Computed values

Nb2WMoSe8 [Pmm2] (+0.75% [100] uniaxial strain) was studied in r2SCAN+D3(BJ), where its unit cell dimension a equals 3.405 Å, its lattice constant b equals 12.90 Å, its length of lattice vector c equals 5.840 Å, its ρ_calc equals 7.104 g/cm^3, its mean nearest-neighbor separation equals 2.560 Å and its minimum first-shell coordination distance d_min of Nb equals 2.577 Å. MnTe [P63/mmc] was studied in CHGNet 0.3.0 (machine-learned potential) (remark: not the ground state), where its polycrystalline shear modulus in the Voigt-Reuss-Hill approximation equals 20.95 GPa, its modulus of elasticity (Hill average) equals 56.12 GPa, its C11 equals 77.55 GPa, its C12 equals 55.86 GPa, its C13 equals 45.89 GPa and its C33 equals 75.79 GPa. Measurements on MnTe (F-43m) find a Young's modulus of 34 GPa (film, nanoindentation on the). Hf8Ru3Zn [P4/mmm] was studied in PBEsol, where its C33 equals 199.7 GPa, its C44 equals 84.65 GPa, its Hill-averaged Poisson ratio equals 0.286, its longitudinal wave speed cL in a polycrystal equals 4.277 km s⁻¹, its transverse wave speed cT in a polycrystalline solid equals 2.343 km s⁻¹ and its θD from elastic constants equals 295.3 K. Within r2SCAN+rVV10, Cs2KMoF6 [Fm-3m] (remark: doubtful) is found to have a conduction-band effective mass of 4.10 mₑ. Within r2SCAN, TiSe [P-6m2] (on the lattice of ZrSe) is found to have a C13 of 17.98 GPa, a C33 of 153.4 GPa, a C44 of 59.46 GPa, a Hill-averaged Poisson ratio of 0.131, a longitudinal wave speed cL in a polycrystal of 4.888 km s⁻¹ and a transverse wave speed cT in a polycrystalline solid of 3.186 km s⁻¹. Within HSE06+D3, C2H6Cd [P21/c] is found to have a unit cell dimension a of 7.300 Å, a lattice constant b of 7.569 Å, a length of lattice vector c of 8.077 Å, a ρ_calc of 2.423 g/cm^3, a mean nearest-neighbor separation of 1.208 Å and a β (conventional cell) of 118.9 deg. Within r2SCAN+rVV10, Mn3Ga2Si [Cmmm] is found to have a net magnetic moment μ of 1.29 μB per atom. Within PBEsol, BeAg2HfS4 [I-42m] is found to have a polycrystalline shear modulus in the Voigt-Reuss-Hill approximation of 11.07 GPa, a modulus of elasticity (Hill average) of 31.62 GPa, a C11 of 90.13 GPa, a C12 of 73.22 GPa and a C13 of 64.20 GPa.